[r²SCAN] Sc-Sn compound Sc2Sn (I4/mmm, no. 139): B_0 = 70 GPa
[r²SCAN] Fe2Ru3RhSn2 (P-4m2): B_0 = 215 GPa
[r²SCAN] Ti5CN4 (I4/m, no. 87): B_0 = 289 GPa
[r²SCAN] KTlBiF6 (Cmmm): B_0 = 66 GPa
[r²SCAN] FePdAl2 (P4/mmm): B_0 = 148 GPa
[r²SCAN+U] Ag2CoAlF7 (C2/c): B_0 = 79 GPa
[r²SCAN] La3SnTe2 (P-3m1): B_0 = 51 GPa
[r²SCAN] Mn-Co-Ni compound Mn4Co3Ni (P4/mmm, no. 123): B_0 = 137 GPa
[r²SCAN+U] cubic cobalt monoxide (Fm-3m, no. 225): B_0 = 194 GPa [lab value: bulk modulus 185 GPa (NaCl type)]
[r²SCAN] Mg-Ni-Ga compound Mg2Ni6Ga5 (Pm-3, no. 200): B_0 = 138 GPa
[r²SCAN] francium nickel oxide FrNiO2 (Cmce, no. 64): B_0 = 37 GPa
[r²SCAN] TiTa4B6 (Cmmm): B_0 = 292 GPa
[r²SCAN] copper zinc gallium sulfide CuZn2GaS4 (I-4, no. 82): B_0 = 82 GPa
[r²SCAN+U] sodium chromium titanium oxide NaCrTiO4 (Pnma, no. 62): B_0 = 159 GPa
[r²SCAN] Y-Hg compound YHg2 (P6/mmm, no. 191): B_0 = 74 GPa
[r²SCAN] Sc-Nb-Mn-Be compound ScNb3Mn4Be4 (Pmm2, no. 25): B_0 = 112 GPa
[r²SCAN+U] copper manganese oxide CuMn3O4 (C2/m, no. 12): B_0 = 115 GPa
[r²SCAN+rVV10] CuSe2 (copper diselenide) (P1, no. 1): B_0 = 54 GPa
[r²SCAN] Li2Co2Rh2Ga5 (Cmcm): B_0 = 134 GPa
[r²SCAN] BaBe(BF4)F3 (P21): B_0 = 37 GPa
[r²SCAN] thorium beryllium silicide Th5Be3Si3 (Amm2, no. 38): B_0 = 91 GPa
[r²SCAN] MnFe2Ge2 (Pmma): B_0 = 111 GPa
[r²SCAN] YBO3 (Pnma): B_0 = 132 GPa [lab value: YBO3 (monoclinic pseudo-vaterite, C2/c): bulk modulus 164 GPa (high-pressure powder XRD)]
[r²SCAN] K3Na(SeS)(CO3) (P3m1, no. 156): B_0 = 22 GPa
[r²SCAN+rVV10] Bi2InO2SeSCl (I4mm, no. 107): B_0 = 80 GPa
[r²SCAN] BiPtRhIrO6 (Cccm): B_0 = 221 GPa
[r²SCAN] OsReCN3 (P21, no. 4): B_0 = 381 GPa
[r²SCAN] Li2MgTc2O6 (P21): B_0 = 96 GPa
[r²SCAN] Rb3Cd4P2F5 (I4/mmm, no. 139): B_0 = 57 GPa
[r²SCAN+rVV10] cesium rubidium mercury sulfide Cs2Rb2HgS2 (R-3m, no. 166): B_0 = 19 GPa
[r²SCAN+rVV10] MgCN2 (R-3m): B_0 = 109 GPa
[r²SCAN] Ti-Mn-In compound Ti5Mn2In3 (P4/mmm, no. 123): B_0 = 93 GPa